Calculated properties

PBEsol+SOC predicts that Mg₃Mn₂HgTe₆ [P3m1] (remark: not the ground state; doubtful: the gap is so narrow that the bands may be crossed or inverted) has a theoretical energy band gap of 0.1 eV.

LDA predicts that AlB₂N₃ [Cm] ((001) biaxial strain, ε∥ = +2%, ε⊥ = 0) has an E(ε) − E(0) of 11.88 meV atom⁻¹ and an average in-plane stress (σxx + σyy)/2 (tensile > 0) of 10.78 GPa.

rVV10 predicts that Zr2S3Se [Pm] has an effective mass of electrons of 0.60 m0.

r²SCAN predicts that HfTaNbRu3 [P4mm] has an average volume per atom of 16 Å³/atom.

r²SCAN gives Pd₂CuSn₄ [R3̄m] ((101̄0) biaxial strain, ε = -1.6%) a unit-cell edge length a of 4.351 Å, a c lattice constant of 26.78 Å, a D_calc of 8.682 g/cm³, a mean nearest-neighbor separation of 2.654 Å, a minimum first-shell distance around Cu of 2.559 Å and a distance from copper to the furthest atom in its first coordination sphere of 2.788 Å.

PET-OMat-S (machine-learned potential) gives BaLaAu₂As₂ [P3̄m1] an elastic constant C44 of 28.78 GPa, a Poisson's ratio from the Hill-averaged bulk and shear moduli of 0.297, an aggregate compressional wave velocity VP of 3.419 km/s, a transverse sound velocity vt of the polycrystalline aggregate of 1.838 km/s and a Debye temperature (elastic) of 205.5 K.

r²SCAN gives famatinite (Cu₃SbS₄) (-2% uniaxial deformation along [100]) (remark: without LO-TO splitting) a highest optical phonon frequency at Γ of 319 1/cm. Experiment gives Cu3SbS4 (I-42m) a highest zone-centre phonon of 344 cm⁻¹ (film, Raman).

PBEsol gives Be3CdZn2S6 [P3m1] (remark: without LO-TO splitting) a highest optical phonon frequency at Γ of 627 1/cm.

HSEsol predicts that Ag₂TlPO₄ [I4̄2m] (constrained to the Na₂TlPO₄ lattice) has a theoretical energy band gap of 3.2 eV.

r²SCAN gives ZrTaZn₄ [F4̄3m] a lowest zone-center optical phonon frequency (negative if imaginary) of 100.7 1/cm.

r²SCAN gives AuCu₄ [I4/m] an average volume per atom of 13 Å³/atom.

HSE06 gives tetragonal PdO [P42/mmc] (+2% uniaxial strain along [001]) an average volume per atom of 12 Å³/atom. In the lab, unstrained PdO (P42/mmc) shows a volume of 12.23 Å³/atom (diffraction).

PET-OMat-S (machine-learned potential) predicts that ordered CdSe₀.₂Te₀.₈ [R3m] ((0001) biaxial strain, ε∥ = -3%, ε⊥ = 0) has an E(ε) − E(0) of 17.63 meV atom⁻¹ and an average in-plane stress (σxx + σyy)/2 (tensile > 0) of -2.875 GPa.

PBEsol gives CsAcTeSe [R3m] an average volume per atom of 41 Å³/atom.

r²SCAN gives CaSc₂ZrO₆ [R3] a static dielectric constant ε0 of 18.

HSE06 predicts that Zr₂RuCo₃ [R3̄m] (remark: doubtful: the cells may be in different spin or electronic states, so their differences needn't come from the stated change; without LO-TO splitting) has a highest optical phonon frequency at Γ of 309 1/cm.

PBEsol gives Sc₂GeS [P6₃/mmc] a lowest zone-center optical phonon frequency (negative if imaginary) of 83.31 1/cm.

MACE-MPA-0 (machine-learned potential) gives TiAg₃ [P6₃/mmc] ((0001) biaxial strain, ε = -2%) a lowest zone-center optical phonon frequency (negative if imaginary) of 74.34 1/cm.

PBEsol predicts that Hg₂Zn₃S₂Te₃ [Imm2] (+2% uniaxial deformation along [100]) has an average volume per atom of 27 Å³/atom.

LDA gives TiVMo₂O₆ [R3] ((0001) biaxial strain, ε∥ = +3.6%, ε⊥ = 0) (remark: doubtful) a theoretical energy band gap of 0.0 eV.

PBEsol predicts that RbTl₂InBr₄ [P2/m] has a bulk modulus B of 19 GPa.

HSE06 gives KRb₃Pd₂H₄ [Amm2] (-1.6% uniaxial deformation along [010]) a distance from palladium to the furthest atom in its first coordination sphere of 1.710 Å and an average transverse strain of 0.321 %.

HISS+SOC predicts that NaLiSn₂Br₆ [R3] has an average volume per atom of 33 Å³/atom.

HISS+SOC predicts that TiVNb6 [P4/mmm] has a theoretical energy band gap of 0.0 eV.

r²SCAN predicts that Ir₂In₂B [Immm] has a density of states N(E) averaged over approximately EF ± 0.2 eV of 0.299 states/eV per atom.

PBEsol predicts that Ge3C [C2/m] has a heat of formation of 0.4 eV/atom.

SevenNet-l3i5 (machine-learned potential) predicts that Cs₂ZnCl₂F₃ [Cmmm] has an average volume per atom of 25 Å³/atom.

PBEsol predicts that NiRh₂Ga₃ [P4/mmm] has a density of states N(E) averaged over approximately EF ± 0.2 eV of 0.491 states/eV per atom, a Hill-averaged shear modulus GH of 53.40 GPa, a Young's modulus E in the Hill approximation of 146.9 GPa, an elastic constant C11 of 238.5 GPa, an elastic constant C12 of 161.4 GPa and an elastic constant C13 of 185.3 GPa.

PET-MAD-S 1.6 (machine-learned potential) gives Ba3SrSSe3 [Pmmm] a heat of formation of -2.4 eV/atom.

HSE06 gives BePbSb₂ [I4̄2d] ((100) biaxial strain, ε = -1%) a theoretical energy band gap of 0.0 eV.

PBEsol predicts that LuFCl₂ [C2/c] (pressure: 12 GPa) has a lowest zone-center optical phonon frequency (negative if imaginary) of 97.90 1/cm, a ⟨ε∞⟩ of 3.946 and an orientationally averaged refractive index in the long-wavelength limit of 1.987.

r²SCAN gives Al2CN2O2 [P63/mmc] a hole effective mass mh* harmonically averaged over directions of 1.388 m0.